1. Ag2Na2Br3I [P4/mmm]: DFT-LDA (remark: doubtful: the cell and its end members may not have kept one structure) E_mix (ref. Na4Br3I and Ag4Br3I, both Pm-3m) 23.48 meV/atom
2. ZrLi2Cl6 [R-3]: r2SCAN meta-GGA (remark: doubtful: it includes the strain energy of another functional's geometry) heat of formation -2.12 eV/atom
3. Sn2Te5 [C2/m]: HSE06 hybrid DFT theoretical band gap E_g 0.77 eV
4. Ba2HfZrO6 [P4/mmm], -2.4% biaxial strain in the (001) plane: PET-OMat-S (machine-learned potential) V/N 14.5 Å^3/atom
5. SrBrI [P4/nmm]: GW (G₀W₀@HSE06) theoretical band gap E_g 5.97 eV [experimental value: SrBrI (Pnma): optical gap 5.7 eV (78 K)]
6. MoWTiTa [F-43m]: r2SCAN meta-GGA V/N 16.3 Å^3/atom
7. Ni2NbTi3 [Fmm2]: PET-OMat-S (machine-learned potential) bulk modulus K 142 GPa
8. MgCsAs [P4/nmm]: BEEF-vdW softest optical mode frequency at q = 0 (negative if unstable) 53.73 cm⁻¹
9. FrZnI3 [P63/mmc]: r2SCAN meta-GGA highest Γ-point phonon frequency of the simulation cell 148.7 cm⁻¹
10. Hf2SrBaO6 [Imm2]: r2SCAN meta-GGA V/N 14.2 Å^3/atom
11. CaCuGaAl2 [I4mm]: SCAN+rVV10 heat of formation -0.45 eV/atom
12. wurtzite HgS: RPA@r²SCAN ΔE relative to the ZB phase 1.50 meV/atom
13. BeZn3Se2Te2 [Pmm2]: HSE06 hybrid DFT theoretical min. direct gap 2.345 eV
14. Al4InP2As3 [R3m]: r2SCAN meta-GGA a 4.012 Å, unit-cell parameter c 49.35 Å, ρ_calc 3.689 g/cm³, mean NN distance 2.437 Å
15. In2GeO [R-3m]: AM05 V/N 18.9 Å^3/atom
16. CuYTe2 [P-3m1]: PET-MAD-S 1.6 (machine-learned potential) softest optical mode frequency at q = 0 (negative if unstable) -55.77 cm⁻¹
17. Zn4CdSe2Te3 [R3m], under uniaxial strain of -1% in the [1-100] direction: DFT (PBEsol) total energy per atom referenced to zero strain 0.505 meV/atom, stress along the uniaxial loading direction (positive for tension) -0.601 GPa
18. ScMgSi2 [P4/mmm]: HISS single-crystal elastic constant C13 54.78 GPa, single-crystal elastic constant C33 215.7 GPa, single-crystal elastic constant C44 35.99 GPa, ν (Hill average) 0.302, polycrystalline longitudinal sound velocity 6.712 km/s, v_t (polycrystal) 3.571 km/s
19. vacancy-ordered double perovskite Cs2HfBr6 [Fm-3m]: HSE06 hybrid DFT (remark: without LO-TO splitting) highest optical phonon frequency at Γ 199 cm⁻¹
20. Ga4In3P6As [R3m], +3% (0001) biaxial strain: HSE06 hybrid DFT theoretical band gap E_g 1.13 eV
21. BeKSb [P-6m2]: AM05 single-crystal elastic constant C13 4.82 GPa, single-crystal elastic constant C33 45.87 GPa, single-crystal elastic constant C44 12.51 GPa, ν (Hill average) 0.207, polycrystalline longitudinal sound velocity 4.274 km/s, v_t (polycrystal) 2.598 km/s
22. Y2CuTe [R3m]: HSE12 V/N 26.9 Å^3/atom
23. SnHgPb2S4 [Pmm2]: HSE12 theoretical band gap E_g 0.00 eV
24. Zn4PdCu2 [I4/mmm]: HSE06 hybrid DFT V/N 15.0 Å^3/atom